Computed values

[r²SCAN] ZrRhAl [P-62m]: average DOS within approximately ±0.2 eV of the Fermi level = 0.569 states/eV per atom
[r2SCAN+D3(BJ)] montroydite (mercury(II) oxide), uniaxial [010] strain of -1.6%: atomic volume = 16.1 Å^3/atom; vs measured: unstrained HgO (Pnma): volume = 16.07 Å³/atom (diffraction)
[MACE-MPA-0 (machine-learned potential)] wurtzite Si0.5Ge0.5 [P6_3mc]: B_0 = 77 GPa
[mBEEF] tetragonal Hf3Co4Ga [P4/mmm]: average DOS within approximately ±0.2 eV of the Fermi level = 0.378 states/eV per atom, spin polarisation in the vicinity of the Fermi level = 53.55 %, maximum site-projected spin moment = 1.154 μ_B
[PBEsol+DMFT] orthorhombic Lu2ZnNi2 [Immm]: long-time d-shell moment in the paramagnet (maximum over sites) = 0.037 μ_B, maximum short-time (τ = 0) d-shell moment = 0.994 μ_B, ratio of the quasiparticle effective mass to the band mass = 1.099
[MACE-MPA-0 (machine-learned potential)] WPd9Au2 [I4/mmm]: formation energy from the elements = -0.10 eV per atom
[LDA] orthorhombic Fe5Al3 [Cmmm], uniaxial [001] strain of +1.5%: magnetic moment = 0.39 μB/atom
[HSE] monoclinic GaAlNSb [Cm], ordered Cm structure with 58% unlike-atom pairs (remark: doubtful: it includes the strain energy of another functional's geometry): ΔE vs. Pmc21 order = 23.26 meV per atom
[GGA-PBEsol] Mg6Rh8ZnCd [Cmmm]: formation energy from the elements = -0.34 eV per atom
[HSE] hexagonal ScPdSn [P-62m], uniaxial [0001] strain of +2%: average DOS within approximately ±0.2 eV of the Fermi level = 0.247 states/eV per atom
[PET-MAD-S 1.6 (machine-learned potential)] Sr4Hg3Ga [Pmm2]: B_0 = 30 GPa
[PET-OMat-S (machine-learned potential)] hexagonal CoNi3Si2 [P-6m2]: formation energy from the elements = -0.47 eV per atom
[HSE] BiNbO4 [Cmc21], +0.75% biaxial strain in the (001) plane: calculated band gap E_g = 3.66 eV; vs measured: unstrained BiNbO4 (phase not stated): band gap = 3.5 eV
[MACE-MPA-0 (machine-learned potential)] tetragonal ordered Sn0.5Ge0.5O2 [I-4]: G_VRH = 15.33 GPa, Young's modulus (Voigt–Reuss–Hill average) = 38.31 GPa, elastic stiffness constant C11 = 54.86 GPa, elastic stiffness constant C12 = -1.26 GPa, elastic stiffness constant C13 = 20.94 GPa, elastic stiffness constant C33 = 39.05 GPa
[HSE] tetragonal SrSnO3 [I4/mcm], +3% biaxial strain in the (001) plane: out-of-plane strain normal to (001) = -1.830 %
[r²SCAN] tetragonal MgSc4Co5 [P4/mmm], in the unit cell of MgV4Co5: R(589 nm) = 50.62 %, refractive index at 589 nm = 2.197, optical constant k at λ = 589 nm = 2.753, refractive index at 193 nm = 1.502, optical constant k at λ = 193 nm = 2.773